Calculated properties

## SiGe (P3m1), +3.6% biaxial strain in the (0001) plane, other dimensions held
GFN1-xTB (tight binding) results
remark: doubtful: the gap is so narrow that the bands may be crossed or inverted
calculated band gap: 0.1 eV
experimental value: Si0.5Ge0.5 (alloy, amorphous): optical gap = 1.43 eV (film, hydrogenated a-Si,Ge:H, about 50 at.% Ge, magnetron sputtered, Tauc plot)

## intermetallic Pd2Ni5 (Immm), on the lattice of Fe2Ni5
optB88-vdW results
calculated band gap: 0.0 eV

## GeSiO4 (P-421m), on the lattice of SnSiO4
HSE06@PBE results
calculated band gap: 2.5 eV

## ferroelectric LiNbO3 (R3c), -1% uniaxial strain along [11-20]
LDA results
calculated band gap: 3.4 eV
experimental value: unstrained LiNbO3 (R3c): band gap = 4.0 eV (approximate value)

## Ba2TiNbO6 (barium titanium niobium oxide) (P4/mmm), -1% uniaxial strain along [100]
vdW-DF-cx results
calculated band gap: 0.0 eV

## B1 strontium monosulfide
GW (G0W0 from PBE) results
calculated band gap: 4.1 eV
experimental value: band gap = 4.3 eV (face-centred cubic)

## magnesium selenide (F-43m), on the lattice of MgS
GW (G0W0 from PBE) results
calculated band gap: 4.7 eV
experimental value: unstrained MgSe (zincblende, F-43m): band gap = 4.0 eV

## Sr2GeTiO6 (P-3m1), on the lattice of Sr2GeMnO6
HSE03 results
calculated band gap: 4.0 eV

## intermetallic W2Mo5 (C2/m), at 7.5 GPa
WC results
calculated band gap: 0.0 eV

## hexagonal CsMgCl3 (P63/mmc), -1.5% biaxial strain in the (0001) plane
LDA results
calculated band gap: 5.5 eV
experimental value: unstrained CsMgCl3 (P63/mmc): band gap = 8.5 eV

## Sn7Si3 (Imm2), +1% biaxial strain in the (001) plane
PBEsol results
calculated band gap: 0.0 eV

## IrRu3O8 (iridium ruthenium oxide) (Cmmm)
PBE results
calculated band gap: 0.0 eV